Compound & Symmetry & System & Functional & Remark & Result & experimental value \\
\hline
WZrGe2 & P4/mmm & at 5 GPa & r2SCAN & - & volume 16 Å³ per atom & - \\
MgPbBi2 & P4/mmm & biaxial ε∥ = +1.2%, (001) plane & PBEsol & - & density of states within about 0.2 eV of the Fermi level 0.497 states/eV per atom; mean Fermi velocity 9.051 10⁵ m/s; mean in-plane stress, positive in tension 0.746 GPa & - \\
MnVO4 & Cmcm & - & LDA & - & volume 11 Å³ per atom & - \\
LaAlO3 & Imma & biaxial ε∥ = +2.4%, (001) plane & r2SCAN & - & volume 11 Å³ per atom & unstrained LaAlO3 (Pm-3m): volume 11.08 Å³/atom (diffraction) \\
Ti2SnO6 & C222 & same cell size and shape as SnGe2O6 & MS2 & - & calculated smallest direct gap 4.225 eV & - \\
WRuSi & P-62m & - & PBEsol & - & lowest optical phonon at the zone centre (negative if imaginary) 95.99 cm⁻¹ & - \\
PdAu & Fd-3m & - & LAK & - & density of states within about 0.4 eV of the Fermi level 0.556 states/eV per atom & - \\
RuNiGa2 & P4/mmm & at 6 GPa & LDA & - & density of states within about 0.2 eV of the Fermi level 0.344 states/eV per atom; mean Fermi velocity 5.658 10⁵ m/s & - \\
ordered ZnGe0.5Sn0.5O3 & R3 & - & LDA & doubtful: it includes the strain energy of another functional's geometry & formation energy -1.9 eV per atom & - \\
ZrSiO4 & Pmc21 & - & PBE & - & calculated band gap 4.4 eV & ZrSiO4 (I41/amd): band gap 7.1 eV (estimate from synchrotron-excited luminescence spectra) \\
WMoO6 & Imma & at 6 GPa & optB88-vdW & - & volume 14 Å³ per atom & - \\
Mn3Fe3GaBi & P-6m2 & -3% uniaxial strain along [0001] & AM05 & - & calculated band gap 0.0 eV & - \\
MnGaNbO5 & C2/c & - & PBE+U & - & lattice constant a 6.412 Å; lattice constant b 9.300 Å; lattice constant c 7.488 Å; β of the conventional cell 113.2 ° & - \\
Cd2MgS3 & P3m1 & biaxial ε∥ = +2.4%, (0001) plane & PBEsol & - & calculated smallest direct gap 1.386 eV & - \\
ordered Sn0.5Ge0.5S0.5Se1.5 & - & atomically thin sheet & revPBE & doubtful & ionization potential 5.9 eV & - \\
TiMoSe3Te & - & atomically thin sheet & HSE06 & - & calculated band gap 0.0 eV & - \\
AlBN2 & P3m1 & biaxial ε∥ = -3%, (0001) plane & PBEsol & without LO-TO splitting & highest zone-center phonon frequency 1165 cm⁻¹ & - \\
HgZnS2 & P3m1 & -1.2% biaxial strain in the (0001) plane & Stillinger-Weber (force field) & - & lowest optical phonon at the zone centre (negative if imaginary) 72.44 cm⁻¹ & - \\
ordered AlSe0.5S0.5 & - & atomically thin sheet & PET-OMAD-S (machine-learned potential) & - & lowest optical phonon at the zone centre (negative if imaginary) 63.66 cm⁻¹ & - \\
RuFe & Pm-3m & - & PBE & - & bulk modulus 216 GPa & - \\
PbCd2S3 & Cc & P1 order & PBEsol & - & volume 27 Å³ per atom & - \\
InBAs2 & P3m1 & - & PBEsol & - & volume 20 Å³ per atom & - \\
LiAgTa2O6 & R32 & biaxial ε∥ = -1.5%, (0001) plane & PBEsol & - & calculated band gap 1.9 eV & - \\
Ga6AlSb7 & Imm2 & at 1.5 GPa & r2SCAN & doubtful & mean electron effective mass 0.04 electron masses & - \\